According to MACE-MPA-0+D3(BJ) (machine-learned potential), ScAlO3 in R32 has a Voigt–Reuss–Hill shear modulus of 101.5 GPa, a modulus of elasticity (Hill average) of 259.9 GPa, an elastic stiffness constant C11 of 363.8 GPa, an elastic stiffness constant C12 of 150.4 GPa, an elastic stiffness constant C13 of 116.3 GPa and an elastic stiffness constant C33 of 301.4 GPa. As measured, ScAlO3 (perovskite, Pnma) has a shear modulus of 140 GPa (isotropic aggregate).
According to r²SCAN, Ag2PbHfO4 in P-3m1, no. 164 has a formation enthalpy of -1.36 eV atom⁻¹.
At the LDA level, Fe5NiTe6 in P-3m1 (remark: doubtful: it relaxed to a cell whose proportions differ from the given one's by over 8%) shows a total magnetic moment per atom of 0.02 μ_B/atom.
According to MACE-MPA-0 (machine-learned potential), MgNd2Cu2 in P4/mbm, no. 127 (-1.6% biaxial strain in the (001) plane) has a mean atomic volume of 23.2 Å3/atom. Measurements on unstrained MgNd2Cu2 (P4/mbm) find a volume of 23.26 Å³/atom (diffraction).
According to r²SCAN, PtCoNi6 in P4/mmm has a total magnetic moment per atom of 0.85 μ_B/atom.
At the GGA-PBEsol level, IrPt3Ge2Si2 in Pm, no. 6 (remark: doubtful: it includes the strain energy of another functional's geometry) shows a formation enthalpy of -0.60 eV atom⁻¹.
According to HSEsol, 2H-AgInO2 has a theoretical min. direct gap of 2.506 eV. In experiments on AgInO2 (3-layer polytype, R-3m), the smallest direct gap is 3.0 eV (powder, diffuse reflectance).
According to GGA-PBE, GaAlNAs in Pmm2, no. 25 (on the lattice of GaAlNP) has a mean density of states in a window of roughly ±0.2 eV centred on EF of 0.138 states/eV per atom, a Voigt–Reuss–Hill shear modulus of 48.54 GPa, a modulus of elasticity (Hill average) of 129.4 GPa, a ν_VRH of 0.333, a speed of sound (longitudinal, polycrystalline) of 6.252 km s⁻¹ and a transverse wave speed cT in a polycrystalline solid of 3.126 km s⁻¹.
At the GGA-PBE level, TiCuAl4 in Amm2 (-0.5% biaxial strain in the (001) plane) shows a mean density of states in a window of roughly ±0.2 eV centred on EF of 0.337 states/eV per atom, a strain-induced change in total energy of 0.522 meV/atom and a mean biaxial stress (tension positive) of -0.963 GPa.
According to LAK, Pb2SnHfO6 in P4/mmm has a conduction-band effective mass of 0.31 m_0.
According to r²SCAN, Co3Ni2Si10 in I4/mmm, no. 139 (-2.4% biaxial strain in the (110) plane, other dimensions held) has a mean density of states in a window of roughly ±0.4 eV centred on EF of 0.189 states/eV per atom.
At the GGA-PBEsol level, ordered GeS0.75Te0.25 in R-3m, no. 166 shows a formation enthalpy of -0.21 eV atom⁻¹.
At the GW (G0W0 from PBE) level, 3C-SiC (+1.2% uniaxial strain along [001]) shows a theoretical band gap Eg of 2.08 eV. Measurements on unstrained SiC (cubic 3C zincblende, F-43m) find a band gap of 2.4 eV.
According to PET-OMat-S (machine-learned potential), ordered Sr0.5Ca0.5 in R-3m, no. 166 has a Voigt–Reuss–Hill shear modulus of 6.10 GPa, a modulus of elasticity (Hill average) of 15.89 GPa, a total energy with respect to the Pmma structure of 1.21 meV/atom, a ν_VRH of 0.303, a speed of sound (longitudinal, polycrystalline) of 3.139 km s⁻¹ and a transverse wave speed cT in a polycrystalline solid of 1.667 km s⁻¹.
According to r²SCAN, RhPtCu3Al10 in Pm, no. 6 has a mean density of states in a window of roughly ±0.4 eV centred on EF of 0.300 states/eV per atom.
At the GGA-PBE level, rhombohedral Al4C3 (-1.2% uniaxial strain along [1-100]) shows a direction-averaged hole mass mh (harmonic mean) of 0.702 m_0, a strain-induced change in total energy of 1.482 meV/atom and a tension-positive uniaxial stress of -3.381 GPa.
At the GGA-PBEsol level, SrMgSe2 in P4/mmm, no. 123 shows a formation enthalpy of -1.52 eV atom⁻¹.
According to GGA-PBE, La2BiAlO6 in P-6m2, no. 187 has a conduction-band effective mass of 0.59 m_0.
According to HSE06@PBE, Ba2AlTaO6 in P4/mmm, no. 123 (on the lattice of Sr2AlTaO6) has a theoretical min. direct gap of 3.019 eV.
At the PET-OMat-S (machine-learned potential) level, Na2Al2SiSb in P4mm, no. 99 shows a Voigt–Reuss–Hill shear modulus of 13.84 GPa, a modulus of elasticity (Hill average) of 35.74 GPa, an elastic stiffness constant C11 of 50.38 GPa, an elastic stiffness constant C12 of 20.72 GPa, an elastic stiffness constant C13 of 17.05 GPa and an elastic stiffness constant C33 of 47.05 GPa.
According to GGA-PBEsol, RuFe2Pt in P4/mmm, no. 123 (-1.6% uniaxial strain along [110]) has a ⟨ε⊥⟩ of 0.388 %.
According to GGA-PBEsol, LaYH6O6 in P-6 (-2.4% biaxial strain in the (0001) plane) has a direction-averaged hole mass mh (harmonic mean) of 0.970 m_0, a strain-induced change in total energy of 3.968 meV/atom and a mean biaxial stress (tension positive) of -2.895 GPa.
At the GGA-PBEsol level, Pd2AuIn in Fm-3m, no. 225 (at 2.5 GPa) shows a mean atomic volume of 16.1 Å3/atom.
According to revPBE, InGaSbAs in R3m has a formation enthalpy of -0.16 eV atom⁻¹.